DFT results

In the lab, Co (Fm-3m) shows a Young's modulus of 199.7 GPa (β (fcc), 298 K) and a C11 of 225 GPa (298 K). In the lab, Co (ε, hexagonal, P63/mmc) shows a shear modulus of 76 GPa. revPBE predicts that fcc cobalt has an electronic DOS in a window of about ±0.2 eV centered on the Fermi energy of 1.207 states/eV per atom, a Fermi velocity averaged over the Fermi surface of 3.651 10⁵ m/s, a spin polarization near EF of -74.58 %, a G_VRH of 94.79 GPa, an aggregate Young's modulus Y (VRH) of 244.9 GPa and a C11 of 270.3 GPa.